Calculated properties

orthorhombic Ag₂PdO₂ (silver palladium oxide) [#71] was studied in DFT-PBEsol, where its formation energy equals -0.21 eV per atom.
Within r2SCAN0, kagome-staircase Ni₃V₂O₈ is found to have a formation energy of -2.31 eV per atom.
Within MACE-MPA-0 (a learned potential that was trained on PBE), at its own relaxed structure and not DFT's, C14 YOs₂ [#194] is found to have a formation energy of -0.30 eV per atom. Measurements on YOs2 (P63/mmc) find a formation enthalpy of -74.4 kJ/mol (powder, direct synthesis calorimetry at 1473 K).
Within PBE+D3, monoclinic WCl₄ (tungsten chloride) [#12] is found to have a formation energy of -0.96 eV per atom. Measurements on it find a formation enthalpy of -443.1 kJ/mol (298 K).
Within DFT-PBE, sillenite Bi₁₂GeO₂₀ is found to have a formation energy of -1.25 eV per atom.
cubic Laves phase HfMo₂ was studied in MS2, where its formation energy equals -0.12 eV per atom. In experiments on HfMo2 (Fd-3m), the formation enthalpy is -19.2 kJ/mol (powder, high-temperature direct synthesis calorimetry).
chalcopyrite AgGaTe₂ was studied in r2SCAN, corrected for spin-orbit coupling, where its formation energy equals -0.33 eV per atom. In experiments on it, the formation enthalpy is -140.2 kJ/mol, or -0.3633 eV/atom.
Within AM05, trigonal Br9 Cs3 Sb2 [#164] is found to have a formation energy of -1.18 eV per atom.
α-PdSn₂ was studied in rev-vdW-DF2, where its formation energy equals -0.39 eV per atom. Experimentally, it has a formation enthalpy of -150 kJ/mol (at 300 K, by direct drop calorimetry).
Within revPBE, orthorhombic CsDyZnTe₃ (cesium dysprosium zinc telluride) [#63] is found to have a formation energy of -1.12 eV per atom.
Within vdW-DF3-opt2, FeB-type ZrSi is found to have a formation energy of -0.95 eV per atom. When it is measured, the formation enthalpy is -37 kcal/mol (FeB type, 298 K).
orthorhombic B1 Fe1 O4 Pb1 [#62] was studied in LAK, where its formation energy equals -2.01 eV per atom.